Computed values

Within SevenNet-0 (machine-learned potential), Al3As2Sb in No. 119 is found to have an energy of formation of -0.4 eV per atom.

Within PBEsol, AgYO2 (silver yttrium oxide) in No. 194 ((11-20)-plane biaxial strain: -1.5%, cell clamped out of plane) is found to have an energy relative to the unstrained cell of 7.640 meV/atom and a mean in-plane stress, positive in tension of -4.938 GPa.

Within PET-MAD-S 1.6+D3(BJ) (machine-learned potential), WMoSe4 in P-6m2 (+3% biaxial strain in the (0001) plane, other dimensions held) is found to have an energy relative to the unstrained cell of 23.02 meV/atom and a mean in-plane stress, positive in tension of 5.665 GPa.

Cd4MgSe2Te4Zn in No. 156 was studied in PET-OMAD-S (machine-learned potential), where its volume equals 31 Å³ per atom.

intermetallic CoNi4Al5 in No. 123 (uniaxial strain ∥ [100]: -0.5%) was studied in EAM (force field), where its volume equals 11 Å³ per atom.

intermetallic NiAl2 in No. 164 (biaxial ε_∥ = +1%, (0001) plane) was studied in r2SCAN, where its density of states within about 0.2 eV of the Fermi level equals 0.397 states/eV per atom, its energy relative to the unstrained cell equals 2.281 meV/atom and its mean in-plane stress, positive in tension equals 2.742 GPa.

intermetallic CoZn in No. 191 (ferromagnetic) was studied in PBE, where its volume equals 15 Å³ per atom.

Mg2O6SiSn in No. 8 was studied in AM05, where its energy of formation equals -2.2 eV per atom.

Within PBEsol, RuGe2 in Cmce (+2% biaxial strain in the (001) plane) is found to have a calculated band gap of 0.0 eV.

Cs2GeI6Pb in No. 123 (pressurized to 6 GPa) was studied in PET-OMAD-S (machine-learned potential), where its volume equals 36 Å³ per atom.

Ga3P2Sb in No. 156 was studied in PET-OMat-S (machine-learned potential), where its volume equals 24 Å³ per atom.

Within r2SCAN, stannite Cu2MnSe4Sn in No. 121 is found to have a volume of 24 Å³ per atom.

Within mBJ, GaZnAlO4 (gallium zinc aluminum oxide) in No. 160 is found to have a calculated band gap of 3.6 eV.

Within HSE06@PBE, a sheet of TlI (+0.5% biaxial strain in its plane) is found to have an electron affinity of 2.5 eV.

Mg2HfZrO6 (magnesium hafnium zirconium oxide) in No. 87 was studied in PBE, where its mean electron mass equals 0.33 electron masses.

Within PBE, calcite-type BO3Sc (biaxial ε_∥ = +3.6%, (0001) plane) is found to have a volume of 11 Å³ per atom. When unstrained BO3Sc (R-3c) is measured, the volume is 9.93 Å³/atom (diffraction).

Within SevenNet-l3i5 (machine-learned potential), L10 AgAu (biaxial ε_∥ = +0.5%, (100) plane) (remark: without LO-TO splitting) is found to have a top optical phonon of 148 cm⁻¹.

CrMn2Fe3Ge2 in R3m was studied in PBE, where its calculated gap between filled and empty bands at the mesh's k-points, which can be wider than the band gap (0 if under 0.1 eV) equals 0.00 eV.

intermetallic ScCuCdAl in No. 216 (constrained to the ScAuCdAl lattice) was studied in LDA, where its density of states within about 0.2 eV of the Fermi level equals 0.385 states/eV per atom and its mean Fermi velocity equals 6.240 10⁵ m/s.

In2Ga2AlAs5 (indium gallium aluminum arsenide) in No. 160 (biaxial ε_∥ = +3%, (0001) plane) was studied in PET-MAD-S 1.6 (machine-learned potential), where its energy relative to the unstrained cell equals 17.25 meV/atom and its mean in-plane stress, positive in tension equals 3.591 GPa.

Within PBEsol, PbZrO3 (lead zirconium oxide) in No. 99 ((001)-plane biaxial strain: +2%, cell clamped out of plane) is found to have a hole mass (harmonic mean over directions) of 0.626 m_e and a mean in-plane stress, positive in tension of 5.828 GPa.

ordered Ge0.6Sn0.4Te in No. 12 was studied in PET-MAD-S 1.6 (machine-learned potential), where its energy of formation equals -0.1 eV per atom.

PbSc2HfO6 (lead scandium hafnium oxide) in No. 123 was studied in PBE, where its volume equals 13 Å³ per atom.

Pb4S3Se in P2/c was studied in PBE (remark: doubtful), where its mean electron mass equals 0.15 electron masses.

Within PBE+D3(BJ), GaGeO6Si in No. 3 is found to have an energy of formation of -1.7 eV per atom.

Within GFN1-xTB (tight binding), AuC6 (gold carbide) in No. 191 (pressurized to 9 GPa) (remark: doubtful: it relaxed to a cell whose proportions differ from the given one's by over 8%) is found to have a calculated band gap of 0.0 eV.

Within LDA, AlNiCu in P3m1 is found to have a density of states within about 0.2 eV of the Fermi level of 0.528 states/eV per atom.

CoPtSi2 (cobalt platinum silicide) in No. 26 was studied in r2SCAN, where its volume equals 13 Å³ per atom.

Within PBE, CrMoO6 (chromium molybdenum oxide) in No. 99 (remark: doubtful: it relaxed to a cell whose proportions differ from the given one's by over 8%) is found to have a volume of 15 Å³ per atom.

Within PBEsol, AlIn2GaAs4 (aluminum indium gallium arsenide) in No. 111 (uniaxial strain ∥ [001]: -0.8%) (remark: doubtful: the gap is so narrow that the bands may be inverted) is found to have a hole mass (harmonic mean over directions) of 0.055 m_e.

Within B3LYP, GeSiO4 in P21212 (at 8 GPa) is found to have a calculated smallest direct gap of 5.500 eV.

HfSSe in R3m (+1.2% uniaxial strain along [1-100]) was studied in PBE+D3(BJ) (remark: doubtful: the gap is so narrow that the bands may be crossed or inverted), where its calculated smallest direct gap equals 0.950 eV.